Simulation summary

At the r²SCAN level, CaCrCsF6 (space group F-43m) shows a mass density of 3.74 g/cm^3, an E_hull (compound itself excluded from the hull) of 55 meV/atom and a cohesive energy (E_coh) of 4.74 eV per atom. At the DD-r2SCANH level, Na5O8SV (space group Pc) shows a calculated Eg of 8.42 eV. According to r²SCAN, CsRbTe (space group Pnma) has a calculated Eg of 2.39 eV. At the r2SCAN+rVV10 level, Al2Ca2Se5 (space group P2_1) shows a magnetic moment per atom of 0.00 Bohr magnetons per atom. At the r²SCAN level, Ca2H5Rh (space group I4mm) shows a mass density of 3.35 g/cm^3, an E_hull (compound itself excluded from the hull) of -10 meV/atom and a cohesive energy (E_coh) of 3.34 eV per atom. Experiment gives Ca2H5Rh (fluorite-type metal lattice, Fm-3m) a density of 3.4 g/cm³. According to r2SCAN+U+rVV10, BeMnF4 (space group Cmm2) has a volume of 10.6 Å³/atom. According to r2SCAN+rVV10, Cl8S2Se4Ti5 (space group P3) has a mass density of 3.02 g/cm^3, an E_hull (compound itself excluded from the hull) of 27 meV/atom and a cohesive energy (E_coh) of 4.36 eV per atom. According to r²SCAN, Ni2NpSi2 (space group I4/mmm) has a magnetic moment per atom of 0.00 Bohr magnetons per atom. At the HSE06 level, Li2O4W(IV) shows a calculated Eg (direct) of 5.57 eV. According to r²SCAN, MgRuInSn (space group P42nm) (no spin) has a heat of formation of -0.24 eV per atom. At the r²SCAN level, MoNa2O4 (space group I-42d) shows a volume of 16.7 Å³/atom. Experiment gives MoNa2O4 (Fd-3m) a volume of 13.50 Å³/atom (298 K, diffraction). According to r2SCAN+rVV10, Br2F4Rb2Se (space group I4/mmm) has a K0 of 19 GPa. According to r²SCAN, CuMgP2Sc (space group P3m1) has a G of 48 GPa and an elastic modulus (E) of 114 GPa. According to r²SCAN, C3Mo2W (space group P-62m) has a K0 of 377 GPa. According to r2SCAN+U, Cs2NiPdF6 (space group I4/mmm) has a mass density of 5.30 g/cm^3 and an E_hull (compound itself excluded from the hull) of 46 meV/atom. At the r2SCAN+U level, MnNaO2 (space group P4/mmm) shows a volume of 11.3 Å³/atom. Measurements on MnNaO2 (C2/m) find a volume of 10.70 Å³/atom (diffraction). At the HSE06 level, CaO4S (space group I4_1/amd) shows a heat of formation of -2.27 eV per atom. Experimentally, CaO4S (insoluble anhydrite, Cmcm) has a formation enthalpy of -1434.1 kJ/mol (298.15 K). At the r²SCAN level, BCa4MnN6 (space group I-42m) shows a volume of 16.2 Å³/atom. At the r²SCAN level, Au6Co8Sn13Zr13 (space group R3) shows a magnetic moment per atom of 0.00 Bohr magnetons per atom. At the PBE level, MoN2Sr (space group P6_3/mmc) shows a volume of 12.5 Å³/atom. At the r²SCAN level, CsFSe2V2 (space group P4/mmm) shows a current spin polarization P (maximized over direction) of 0.0 %, a maximum altermagnetic spin splitting of 0.00 eV, an average AM spin splitting of 0.000 eV and an energy of the lowest non-altermagnetic order relative to the lowest altermagnetic order of -0.3 meV per magnetic atom. At the r²SCAN level, S5Th2V (space group Pbam) (remark: the magnetic order is undecided) shows a maximum local magnetic moment of 2.20 Bohr magnetons, a spontaneous magnetization of 0.00 T and an energy of the lowest non-ferromagnetic order relative to the ferromagnetic state of -0.5 meV per magnetic atom. According to r2SCAN+rVV10, P4Ru (space group C2/c) has a heat of formation of -0.49 eV per atom. At the PBE level, Al2CoO4 (space group Fd-3m) shows a maximum local magnetic moment of 2.34 Bohr magnetons, a spontaneous magnetization of 0.00 T and an energy of the lowest non-ferromagnetic order relative to the ferromagnetic state of -25 meV per magnetic atom. In experiments on it, the ordered moment is 1.9 μB (spinel, for Co, 3 K, neutron powder diffraction).